Computed values

compound; symmetry; case; measured; method; remark; result
open-framework Si (Si24); Cmcm; -; "Si (Fd-3m): shear modulus = 68.1 GPa (Voigt average of single-crystal constants), microindentation hardness = 1150 kgf/mm²; Si (cubic, Fd-3m): longitudinal speed of sound = 9 km/s; Si (diamond cubic, Fd-3m): Poisson's ratio = 0.28 (300 K, (100) orientation); Si (phase not stated): Young's modulus = 160 GPa (polycrystal, microscale structure)"; spline MEAM (force field); -; "shear modulus (Hill average) 47.50 GPa; Young's modulus (Hill average) 124.5 GPa; energy relative to the diamond structure 161.1 meV/atom; Poisson's ratio (Hill average) 0.310; Vickers hardness (empirical estimate) 7.173 GPa; longitudinal speed of sound in a polycrystal 8.815 km/s"
In4NPAs2; R3m; -; -; PET-OMat-S (machine-learned potential); -; "shear modulus (Hill average) 26.41 GPa; Young's modulus (Hill average) 68.80 GPa; elastic constant C11 92.90 GPa; elastic constant C12 39.32 GPa; elastic constant C13 35.15 GPa; elastic constant C33 119.4 GPa"
ordered Ge0.2Si0.8C; P3m1; -; -; PET-MAD-S 1.6 (machine-learned potential); -; "shear modulus (Hill average) 170.2 GPa; Young's modulus (Hill average) 398.9 GPa; elastic constant C11 457.4 GPa; elastic constant C12 102.3 GPa; elastic constant C13 50.34 GPa; elastic constant C33 502.4 GPa"
NaMg14Ta; P-6m2; -; -; MACE-MPA-0 (machine-learned potential); -; "shear modulus (Hill average) 18.08 GPa; Young's modulus (Hill average) 46.91 GPa; elastic constant C11 62.13 GPa; elastic constant C12 32.30 GPa; elastic constant C13 20.08 GPa; elastic constant C33 77.95 GPa"
SnS; Fm-3m; same cell size and shape as SnSe; unstrained SnS (Pnma): shear modulus = 23.11 GPa (polycrystal, 97% dense, ultrasonic speeds), Young's modulus = 39.6 GPa (ultrasonic pulse echo), Poisson's ratio = 0.251 (polycrystal, 97% dense, ultrasonic longitudinal and transverse speeds); MACE-MPA-0 (machine-learned potential); -; "shear modulus (Hill average) 21.12 GPa; Young's modulus (Hill average) 53.02 GPa; elastic constant C11 78.51 GPa; elastic constant C12 14.84 GPa; elastic constant C44 15.96 GPa; Poisson's ratio (Hill average) 0.255"
Pd8GeSi3; Pm; -; -; PET-OMat-S (machine-learned potential); -; "shear modulus (Hill average) 38.05 GPa; Young's modulus (Hill average) 105.8 GPa"
KAuTe5; Ibam; -; -; MACE-MPA-0+D3(BJ) (machine-learned potential); doubtful: it relaxed to a cell whose proportions differ from the given one's by over 8%; "shear modulus (Hill average) 7.17 GPa; Young's modulus (Hill average) 19.69 GPa; Poisson's ratio (Hill average) 0.373; longitudinal speed of sound in a polycrystal 2.338 km/s; transverse speed of sound in a polycrystal 1.051 km/s; elastic Debye temperature 111.2 K"
Pd; I4/mmm; -; Pd (Fm-3m): shear modulus = 43 GPa (polycrystal, 298 K, coarse-grained, ultrasonic), Young's modulus = 117 GPa (cold worked), Poisson's ratio = 0.393 (polycrystal, 291 K, cast); EAM (force field); doubtful: it relaxed to a cell whose proportions differ from the given one's by over 8%; "shear modulus (Hill average) 24.37 GPa; Young's modulus (Hill average) 70.21 GPa; energy relative to the hcp structure 22.80 meV/atom; Poisson's ratio (Hill average) 0.440"